hybrid DFT (HSE06) predicts that In2O3 (Pbcn) has a cell volume per atom of 12 A^3/atom. As measured, In2O3 (R-3c) has a volume of 12.61 Å³/atom (diffraction).

HSE06 with spin-orbit coupling where it matters, averaged at 300 K, over all directions gives monoclinic Ag2Al6AsP3S4 (P2/m) a direction-averaged hole mass from HSE06 of 0.57 m_e.

DFT (r2SCAN) gives rhombohedral Gd2O3 (gadolinium oxide) (R-3m) a bulk modulus B0 of 135 GPa. When Gd2O3 (cubic C-type, Ia-3) is measured, the bulk modulus is 118 GPa (Birch-Murnaghan fit with free pressure derivative 13.9, uncertainty 21 GPa, high-pressure XRD).

RPBE predicts that the tetragonal Pd5AgBe4(001) surface (P4/mmm) has an adsorption energy of atomic hydrogen at the GGA-RPBE level of -0.13 eV, an adsorption energy of atomic sulfur at the GGA-RPBE level of -1.11 eV and a difference in energy of adsorption (H minus S) at the GGA-RPBE level of 0.98 eV.

DFT (r2SCAN) gives the rhombohedral Hf4Ir2Pd2Sn2SbAs(11-23) surface (R3m) (remark: may be polar) a surface energy of 1.9 J/m2.

the study of a defect in HSE06 (with r2SCAN+rVV10's lattice and size correction) gives interstitial H in tetragonal HgBe4Te5 (I-4) a HSE06 donor charge transition level below the conduction band minimum of 1.66 eV, a defect acceptor ionization energy EA − EV calculated with HSE06 of 0.89 eV, a deepest defect transition level measured from the nearer of the VBM and CBM (HSE06) of 0.89 eV and a H⁺ interstitial formation energy at the valence band edge with respect to gas-phase H2 (HSE06 hybrid functional) of 1.26 eV.

DFT (r2SCAN) predicts that monoclinic PrCoSn2 (P2_1/m) (remark: 4f moments left out) has a magnetization M of 0.0 μ_B/atom.

r2SCAN+U gives Ca3CrO5 (P4/nmm) (remark: the magnetic order is undecided) a maximum local moment m_max of 1.52 Bohr magnetons, a μ_0M_s of 0.00 T and a lowest energy among non-FM spin configurations, referenced to FM of -1 meV per magnetic atom.

r2SCAN+U gives triclinic Sr3Cu2Mo4O16 (P-1) a computed band gap Eg of 1.4 eV.

DD-RSH-CAM with spin-orbit coupling predicts that tetragonal Hg3ZnS4 (I-42m) has a computed minimum direct energy gap less the fundamental gap with the dielectric-dependent range-separated hybrid DD-RSH-CAM of 0.00 eV.

r2SCAN+U predicts that Zr11VO24 (P1) has a cell volume per atom of 12 A^3/atom.

HSEsol predicts that monoclinic Mg16CuGe16Sb31 (P2) has a formation energy from the elements of -0.1 eV atom⁻¹.

DFT (r2SCAN) gives the monoclinic NaAg2Mg2Ga3S8(021) surface (P2) a surface energy of 0.5 J/m2.

DFT (PBEsol) predicts that interstitial H in cubic NdB6 (neodymium hexaboride) (Pm-3m) (remark: 4f moments left out) has a binding energy of a single interstitial H atom of -1.36 eV, a volume occupied by a single inserted H atom of 3.0 Å3 and a H-induced change in net cell magnetic moment (one atom added) of 0.00 Bohr magnetons.

DFT (r2SCAN) gives tetragonal ThCr2Si2 (I4/mmm) a shear modulus μ of 78 GPa and a Young modulus of 191 GPa.

r2SCAN+U gives Rb2CrO4 (Fddd) a cell volume per atom of 20 A^3/atom. When Rb2CrO4 (Pnma) is measured, the volume is 18.45 Å³/atom (293 K, diffraction).

LDA against the same mixture relaxed again predicts that hexagonal Ca6PtGa2 (P-62m) (compare: mixture) has a LDA decomposition energy (compound minus competing-phase mixture) of 43 meV atom⁻¹.

DFT (r2SCAN) gives cubic perovskite BaRuO3 (Pm-3m) a Wulff-averaged surface energy of 1.18 J/m2, a Wulff shape flatness of 1, an elongation of the equilibrium morphology of 1, an ECS sphericity of 0.98 and an E_form (5 nm NP) of -1.899 eV atom⁻¹.

hybrid DFT (HSE06) predicts that triclinic Ni6V2O9 (P-1) has a maximum local moment m_max of 1.69 Bohr magnetons, a μ_0M_s of 0.00 T and a lowest energy among non-FM spin configurations, referenced to FM of -52 meV per magnetic atom.

DFT (r2SCAN) predicts that ScGeTe3 (P-31m) has a cell volume per atom of 33 A^3/atom.

r2SCAN+rVV10 gives trigonal NaSr4Ni4PtCu2 (P-3m1) a Wulff-averaged surface energy of 0.57 J/m2, a relative area of the most exposed facet family in the Wulff construction of 59 %, a Wulff shape flatness of 2.93, an elongation of the equilibrium morphology of 1, an ECS sphericity of 0.76 and an E_form (5 nm NP) of 0.036 eV atom⁻¹.

a hybrid's calculation of manganese's light (HSE06 ΔSCF on r2SCAN+U's structure, scaled to measurement) gives trigonal MgBe2(PO4)2 (P-3c1) a Mn²⁺ emission energy of 2.31 eV.

DFT (r2SCAN) gives a neutral missing O atom in tetragonal AgNi4O8 (I4/m) (O-rich growth conditions) an E_f of 1.6 eV.

hybrid DFT (HSE06) predicts that triclinic Ba4Ge5Si3O20 (P1) has a computed min. direct gap of 5.57 eV, a ρ_calc of 4.23 g/cm^3 and an energy relative to the most stable decomposition products of 25 meV atom⁻¹.